First-principles data

crystal & symmetry & system & method & remark & result & expt. \\
\hline
Gd2TiO5 & Pnma & - & r2SCAN & - & modulus of elasticity in shear 66 GPa; modulus of elasticity in tension 172 GPa & - \\
hexagonal Ni$_{6}$WTi & P$\bar{6}$m2 & (0001)-oriented surface & r2SCAN & on the WNi3 side of (0001), S nearest to W, H to Ni & activation barrier E$_{a}$ for H$_{2}$S(ads) dissociation calculated with the r2SCAN functional 0.13 eV; E$_{TS}$ for H$_{2}$S dissociation in r2SCAN -0.724 eV & - \\
ErCu3Ni4O12 & Im-3 & - & r2SCAN & 4f moments left out & max. atomic moment 0.89 μ_B; J$_{s}$ 0.26 T; unsigned degree of spin polarisation at E$_{F}$ 100 %; energetic preference for ferromagnetism over the lowest-lying alternative ordering 18 meV per magnetic atom & - \\
orthorhombic Ti$_{3}$GeO$_{8}$ & C222 & Ga atom occupying a Ge lattice site & the study of a defect (r2SCAN, against HSE06's band edges) & - & defect formation energy E$_{f}$ (E$_{F}$ at midgap, most favorable chemical potentials) 0.68 eV & - \\
Ta2VC3 & C2/m & (131) surface & r2SCAN & - & work function φ 3.78 eV & - \\
orthorhombic ZrHf$_{2}$N$_{4}$ & Pnma & - & r2SCAN & - & incompressibility 196 GPa & - \\
orthorhombic NaGe$_{2}$N$_{3}$ & Cmc2$_{1}$ & - & DD-r2SCANH with spin-orbit coupling & - & theoretical band gap 4.67 eV & - \\
tetragonal Al$_{2}$PdRu & P4/mmm & (103)-oriented surface & r2SCAN & - & E$_{surf}$ 2.09 J m⁻² & - \\
monoclinic manganese(II) tungstate & P2/c & - & r2SCAN+rVV10 & - & max. atomic moment 4.06 μ_B; J$_{s}$ 0.00 T; energetic preference for ferromagnetism over the lowest-lying alternative ordering -25 meV per magnetic atom & ordered moment = 4.6 μB (for Mn, at a low temperature, by neutron powder diffraction, on a polycrystal) \\
3R-niobium disulphide & R3m & - & optB86b-vdW & - & heat of formation -1.13 eV atom⁻¹ & NbS2 (phase not stated): formation enthalpy = -356 kJ/mol (298.15 K) \\
monoclinic Mo$_{15}$In$_{3}$Se$_{19}$ & P2$_{1}$/m & - & r2SCAN & - & net spin moment 0.00 Bohr magnetons per atom & - \\
tetragonal InMoZr$_{2}$ & P4/mmm & - & r2SCAN & - & incompressibility 123 GPa & - \\
orthorhombic Nb$_{5}$Ge$_{4}$ & Pnma & - & r2SCAN & - & heat of formation -0.45 eV atom⁻¹ & - \\
tetragonal Hg$_{3}$Sr$_{4}$Sb & I4/mmm & (114)-oriented surface & r2SCAN & - & E$_{surf}$ 0.55 J m⁻² & - \\
tetragonal Ga$_{2}$Ta$_{5}$Si & I4/mcm & - & r2SCAN & - & modulus of elasticity in shear 99 GPa; modulus of elasticity in tension 255 GPa & - \\
orthorhombic PdMg$_{4}$Sr & Cmcm & - & r2SCAN & - & incompressibility 38 GPa & - \\
monoclinic Tb$_{2}$C$_{3}$N$_{6}$ & C2/m & - & a search for hops corrected in HSE06 (with a learned potential, which alone relaxed some or all structures) & - & copper interstitial migration energy along the most favorable pathway (HSE06) 0.731 eV & - \\
monoclinic Hg$_{3}$Tl$_{2}$Te$_{4}$ & C2/c & - & HSE06 & - & theoretical minimum direct energy gap 1.31 eV; theoretical SOC-corrected band gap 1.12 eV & optical gap = 0.9 eV (at an unstated temperature) \\
orthorhombic NiAgF$_{3}$ & Cmcm & - & r2SCAN & - & wavenumber of the strongest IR band 344 cm⁻¹; band strength A of the most intense infrared absorption 273 km/mol per formula unit; volume-normalized sum of all IR mode intensities 16.18 km/mol per Å³; relative contribution of the strongest band to the total infrared intensity 28 %; frequency of the highest optical mode at q = 0 neglecting LO–TO splitting 486 cm⁻¹ & - \\
trigonal Ti$_{5}$PtBa$_{6}$O$_{18}$ & P3m1 & - & r2SCAN & - & net spin moment 0.00 Bohr magnetons per atom & - \\
Bi2NiMnO6 & P21/c & - & r2SCAN+U & - & incompressibility 143 GPa & - \\
orthorhombic LuLaTe$_{6}$ & Amm2 & - & r2SCAN+rVV10 & - & average volume per atom 30.7 Å³ per atom & - \\
Hg3BeSe4 & I-42m & - & HSE06 & - & HSE06 hole complexity factor 0.7; m$_{h}$* in the lightest direction (HSE06) 0.56 m0; largest eigenvalue of the HSE06 hole effective mass tensor 0.69 m0; smallest HSE06-calculated vertical energy distance from the hole band to the next band near the VB edge 0.08 eV; assured HSE06 complexity factor for holes 0.7; assured m*$_{DOS}$,h (HSE06) 0.46 m0 & - \\
HfZr2Mn8Al & Cm & (100) surface, slab: large & RPBE & relaxed again to a volume 9% smaller than its try's & C adsorption energy (RPBE) 0.67 eV; O adsorption energy (RPBE) -2.63 eV; ΔE_C* − ΔE_O* (RPBE) 3.30 eV & - \\
orthorhombic NiHf$_{4}$N$_{2}$ & Cmcm & (130)-oriented surface & the study of adsorption in HSE06 (starting from r2SCAN's structures) & - & ΔE_H* (HSE06) -1.26 eV; ΔE_S* (HSE06) -3.72 eV; E$_{ads}$(H) − E$_{ads}$(S) (HSE06) 2.46 eV & - \\
Cd2Si2As3P & C2 & (210) surface & r2SCAN+rVV10 & - & E$_{surf}$ 0.84 J m⁻² & - \\
monoclinic ordered Cd$_{0.5}$Zn$_{0.5}$Te$_{0.25}$Se$_{0.75}$ & C2 & - & r2SCAN with spin-orbit coupling & - & r2SCAN valence-band split-off energy 0.503 eV; spin splitting at the top of the valence band with the r2SCAN meta-GGA 0.000 meV; coefficient of the k-linear term in the valence-band-edge spin splitting calculated with r2SCAN 0.05 eV Å; r2SCAN Rashba fraction of the VBM spin texture 0.00 %; r2SCAN spin splitting at the conduction band minimum 0.000 meV & - \\
tetragonal Zn$_{10}$Rh$_{18}$ScB$_{8}$ & P4/mbm & - & r2SCAN & - & modulus of elasticity in shear 81 GPa; modulus of elasticity in tension 215 GPa & - \\
Cu7Si & P-6m2 & - & r2SCAN & - & modulus of elasticity in shear 56 GPa; modulus of elasticity in tension 150 GPa & - \\
Ba2Ti6O13 & C2/m & element: Ti & PBEsol+U+V (U and V by linear response) & - & maximum local magnetic moment (PBEsol+U+V) 0.60 μ_B & - \\
monoclinic YGeTe$_{3}$ & P2$_{1}$/m & - & r2SCAN+rVV10 & - & D$_{calc}$ 5.64 g/cm^3; energy relative to competing phases 124 meV/atom; E$_{coh}$ 3.94 eV atom⁻¹; electronic DOS g(E$_{F}$) 0.42 per eV per atom & - \\
tetragonal Sc$_{9}$Sb$_{5}$O$_{5}$ & P4/n & (100)-oriented surface & r2SCAN & on (100), with the saddle 0.03 eV below the gas & r2SCAN H$_{2}$(g) dissociative chemisorption barrier 0 eV & - \\